First-principles data

stannite copper zinc germanium selenide, Mg substitutional on Cu (MgCu), sublattice concentration 1/8 by GGA-PBE -> substitution energy E_sub -1.35 eV
(110) LiAg2Cd surface [Fm-3m], 4.7-Å-thick slab by r2SCAN+D3(BJ) (remark: doubtful) -> average DOS within approximately ±0.2 eV of the Fermi level 0.367 states/eV per atom
pyrite-type platinum dibismuthide [Pa-3] by GGA-PBEsol -> average DOS within approximately ±0.4 eV of the Fermi level 0.374 states/eV per atom
(100) t-hafnium oxide surface, 3.6-Å-thick slab by vdW-DF-cx -> CBM depth below vacuum 2.20 eV [measured: HfO2 (phase not stated): electron affinity 2.5 eV]
Zn2SSe [P3m1], (11-20) surface, 5.9 Å film by GGA-PBE -> theoretical band gap 2.35 eV
GeSi2N4 [P21/m], (010) surface, 7.4 Å film by GGA-PBEsol -> theoretical band gap 1.06 eV
FeCo4 [Immm] by MEAM (force field) -> atomic volume 11.2 Å^3/atom
Ge2Sn [P-3m1] by PET-OMAD-S (machine-learned potential) -> atomic volume 26.6 Å^3/atom
(010) V2TaMoC4 surface [C2/m], 4.5-Å-thick slab by r²SCAN -> E_vac − E_F 4.32 eV
sinoite (disilicon dinitride oxide), (010) surface plane, 5.5-Å-thick slab by GGA-PBEsol -> CBM depth below vacuum 3.91 eV
Ge2SSe [P21/m], 2D sheet, 2-layer slab by HSE06@PBE -> theoretical band gap 1.60 eV [measured: bulk Ge2SSe (alloy, Pnma): band gap 1.28 eV (optical absorption)]
(001) MnP-type palladium monogermanide surface [Pnma], 12.7-Å-thick slab by r²SCAN -> theoretical band gap 0.00 eV
Ni4Al3In [Im-3m], Sn substitutional on In (SnIn), sublattice concentration 1/4 by DFT-LDA -> average DOS within approximately ±0.4 eV of the Fermi level 0.442 states/eV per atom
CdCl2-type CdBr2 [R-3m], sheet, 3 layers by r2SCAN+D3(BJ) -> ⟨d_NN⟩ 2.784 angstrom, thickness t measured between outermost atomic centres 15.78 angstrom, average spacing between neighboring layers 6.324 angstrom
Mo2SeSTe2, 2D sheet by GGA-PBEsol (remark: doubtful: the cell and its end members may not have kept one structure) -> enthalpy of mixing from the two-dimensional end members MoSeTe and MoSTe of the same structure type -2.821 meV per atom
(110) chalcopyrite CuTlSe2 surface, 6.2-Å-thick slab by GGA-PBEsol -> theoretical band gap 0.26 eV